Computed values

We ran AM05 on tetragonal U3Si and found that its net magnetic moment is 0.0 μB/atom.

When cubic SrF2 in Fm-3m is calculated with GGA-PBE, the TO phonon at Γ is 195 cm⁻¹. When SrF2 (Fm-3m) is measured, the zone-centre TO phonon is 217 cm⁻¹ (fluorite).

When LiYbW2O8 in P2/c is calculated with r2SCAN+D3, the calculated least direct gap is 0.92 eV.

When B2 TlBr is calculated with HSE06+D3, the calculated band gap is 2.4 eV. Measurements on it find a band gap of 2.68 eV (CsCl type).

We ran HSE06 with spin-orbit coupling on K2Te in Fm-3m (structure from r2SCAN with the rVV10 vdW correction) and found that its calculated least direct gap is 2.82 eV.

When rock-salt RbF in Fm-3m is calculated with optB88-vdW, the elastic constant C33 is 67.9 GPa, the elastic constant C44 is 9.7 GPa and the elastic constant C66 is 9.7 GPa. Experimentally, RbF (Fm-3m) has a C44 of 9.25 GPa (NaCl structure, single crystal, 298 K, adiabatic, ultrasonic).

We ran GGA-PBE on XA-type Fe2CoSi and found that its formation energy is -0.4 eV/atom.

When Heusler Pd2TiSn is calculated with HSE, the formation energy is -0.7 eV/atom.

When Ba3MgNb2O9 in P-3m1 is calculated with revPBE+D3, the calculated band gap is 2.9 eV.

When orthorhombic YAlO3 is calculated with revPBE, the calculated least direct gap is 5.69 eV.

We ran r²SCAN on CsCdAuS2 in Cmme and found that its calculated band gap is 2.6 eV. Experimentally, CsCdAuS2 (phase not stated) has a band gap of 3.0 eV.

We ran AM05 on C14 TiCr2 and found that its isotropic shear modulus is 77.4 GPa, its isotropic Young's modulus is 207 GPa, its isotropic Poisson's ratio is 0.338, its elastic constant C11 is 339 GPa, its elastic constant C12 is 150 GPa and its elastic constant C13 is 158 GPa.

When cubic SrTiO3 in Pm-3m is calculated with optB86b-vdW, the volume is 12 Å³/atom. Experimentally, it has a volume of 11.91 Å³/atom (diffraction).

When Na3VB6O13 in P212121 is calculated with DFT-LDA, the lattice constant a is 7.530 Å, the lattice constant b is 10.096 Å and the lattice constant c is 12.163 Å. In the lab, Na3VB6O13 (P212121) shows a = 7.736, b = 10.188, c = 12.57 Å (273 K, diffraction, on the paper's own axes).

When perovskite KCoF3 in Pm-3m is calculated with r2SCAN+D3 (remark: in its own antiferromagnetic order), the net magnetic moment is 0.0 μB/atom.

When ErBiW2O9 in Pnma is calculated with BEEF-vdW, the lattice constant a is 32.383 Å, the lattice constant b is 5.707 Å and the lattice constant c is 3.997 Å. Experiment gives ErBiW2O9 (Pnma) a = 32.112, b = 5.64, c = 3.958 Å (293 K, diffraction, on the paper's own axes).